Computed values

When Ge$_3$As$_4$Te$_2$ in #164 is calculated with r2SCAN+rVV10, the volume is 25.6 Å^3/atom.
When KNaZn$_2$Sb$_2$ in #164 is calculated with DFT (r2SCAN), the volume is 28.4 Å^3/atom.
We ran r2SCAN+U on Zn$_2$Ni$_3$TeO$_8$ in #166 and found that its volume is 10.9 Å^3/atom.
We ran DFT (PBE) on RhSbSe in #198 and found that its volume is 20.4 Å^3/atom.
When LiMn$_4$Sb$_3$ in #119 is calculated with r2SCAN+rVV10, the volume is 24.6 Å^3/atom.
We ran r2SCAN+rVV10 on Hg$_3$CrO$_6$ in #2 (without spin polarization) and found that its volume is 14.6 Å^3/atom.
When NiMn$_3$Fe$_4$O$_{12}$ in #155 is calculated with r2SCAN+U, the volume is 10.0 Å^3/atom.
We ran DFT (r2SCAN) on CaAlB$_3$O$_7$ in #67 and found that its volume is 8.5 Å^3/atom. Measurements on CaAlB3O7 (Cmme) find a volume of 8.51 Å³/atom (diffraction).
We ran DFT (r2SCAN) on Cs2Ag2F13 in P-1 and found that its volume is 17.4 Å^3/atom.
When VSe in P4/nmm is calculated with r2SCAN+rVV10, the volume is 21.1 Å^3/atom. When VSe (P63/mmc) is measured, the volume is 16.59 Å³/atom (diffraction).
When NdBi$_2$AuO$_4$ in #123 is calculated with DFT (r2SCAN), the volume is 17.6 Å^3/atom.
When Ce3U2O10 in R-3m is calculated with r2SCAN+U, the volume is 13.5 Å^3/atom.